Simulation summary

Q: What does HSE06@PBE give for Nb2O5 (niobia) (P2/m)?
A: The calculated E_gap is 3.53 eV.
When it is measured, the band gap is 3.1 eV (monoclinic, powder, diffuse reflectance spectroscopy).

Task: estimate the PBE result for Pd2Rh (C2/m) (under uniaxial strain of -1.5% in the [100] direction).
Answer: volume 14.8 Å³ per atom

Q: What does PBE give for zircon-type hafnium orthosilicate (under uniaxial strain of +1.2% in the [100] direction) (remark: without LO-TO splitting)?
A: The maximum zone-center phonon frequency (no LO-TO splitting) is 973 cm-1.
In experiments on unstrained HfSiO4 (I41/amd), the highest zone-centre phonon is 1022 cm⁻¹ (powder, Raman spectroscopy).

Task: estimate the GFN1-xTB (tight binding) result for MoSi3C4 (P3m1).
Answer: volume 12.0 Å³ per atom